Calculated properties

crystal & space group & functional & volume [Å³ per atom] & experiment \\
\hline
In3Al3P3Sb2As & P31m, no. 157 & PET-OMat-S (machine-learned potential) & 26.9 & - \\
Si2GeC & P-4m2 & MACE-MPA-0 (machine-learned potential) & 14.9 & - \\
inverse perovskite Ba3PbO & - & PBE+D3(BJ) & 33.8 & volume = 32.54 Å³/atom (diffraction) \\
rock-salt thallium monobromide & - & DFT-PBEsol & 35.2 & TlBr (Pm-3m): volume = 31.52 Å³/atom (diffraction) \\
θ-tantalum(III) nitride & P-6m2, no. 187 & AM05 & 10.6 & volume = 10.78 Å³/atom (diffraction) \\
Ga3AsP2O12 & C2, no. 5 & DFT (LDA) & 12.5 & - \\
1T-hafnium(IV) selenide & - & PBE+D3(BJ) & 24.3 & - \\
magnesium wolframate (MgWO4) & I41/amd, no. 141 & PET-MAD-S 1.6 (machine-learned potential) & 12.6 & MgWO4 (P2/c): volume = 11.00 Å³/atom (diffraction) \\
YTaW4 & F-43m, no. 216 & DFT-PBE & 18.8 & - \\
bcc elemental magnesium & - & DFT (LDA) & 21.7 & Mg (P63/mmc): volume = 23.24 Å³/atom (diffraction) \\
Cd2Hg2S3Se & P3m1 & DFT-PBE & 27.4 & - \\
Pt2ZnHgSi4 & P-3m1, no. 164 & DFT (LDA) & 17.2 & - \\